{"compound": "Ag2NiAu", "space_group": "P4/mmm", "system": "6 GPa", "method": "r2SCAN meta-GGA", "volume [Å^3/atom]": 14.9}
{"compound": "Fe3Co", "space_group": "Immm", "method": "r2SCAN meta-GGA", "volume [Å^3/atom]": 11.5}
{"compound": "CsRbH2", "space_group": "P4/mmm", "method": "AM05", "volume [Å^3/atom]": 25.3}
{"compound": "Ti3RuCoCu", "space_group": "I4/mmm", "system": "(001) biaxial strain, ε = -1.5%", "method": "DFT (PBEsol)", "volume [Å^3/atom]": 13.5}
{"compound": "AgCu2In5", "space_group": "Cm", "system": "(001) biaxial strain, ε = -2.4%", "method": "HSE12", "volume [Å^3/atom]": 20.5}
{"compound": "copper metavanadate", "space_group": "P-1", "system": "ε_[001] = -2%, uniaxial", "method": "HSE06 hybrid DFT", "volume [Å^3/atom]": 13.0}
{"compound": "Cs2Ge2Se5", "space_group": "P2_1/c", "method": "vdW-DF-C09", "volume [Å^3/atom]": 36.3}
{"compound": "AlIn3Se4", "space_group": "P1", "method": "r2SCAN+D3(BJ)", "volume [Å^3/atom]": 28.3}
{"compound": "L12 Ni3Fe", "space_group": "Pm-3m", "method": "EAM (force field)", "volume [Å^3/atom]": 10.4, "lab value": "volume 11.14 Å³/atom (diffraction)"}
{"compound": "Ga2BPAs2", "space_group": "Imm2", "system": "+3% biaxial strain in the (001) plane", "method": "DFT-LDA", "volume [Å^3/atom]": 18.9}
{"compound": "La2CdPtO6", "space_group": "R-3", "system": "ε_[1-100] = -1.2%, uniaxial", "method": "DFT (PBEsol)", "volume [Å^3/atom]": 13.5}
{"compound": "niobium monosulfide", "space_group": "P-6m2", "system": "ε_[1-100] = +1.5%, uniaxial", "method": "HSE06 hybrid DFT", "volume [Å^3/atom]": 15.4, "lab value": "unstrained NbS (P-6m2): volume 15.55 Å³/atom (diffraction)"}
{"compound": "Zr2CrWTa4C8", "space_group": "P-1", "system": "(001) biaxial strain, ε = +1.5%", "method": "r2SCAN meta-GGA", "volume [Å^3/atom]": 11.5}
{"compound": "SbGa3Se4Te2", "space_group": "Cm", "method": "DFT (PBEsol)", "volume [Å^3/atom]": 28.3}
{"compound": "Al2Ti2O7", "space_group": "C2/m", "method": "SevenNet-l3i5 (machine-learned potential)", "volume [Å^3/atom]": 11.7}
{"compound": "Ba2SrO3", "space_group": "Immm", "system": "Immm-type ordering", "method": "DFT-LDA", "volume [Å^3/atom]": 18.9}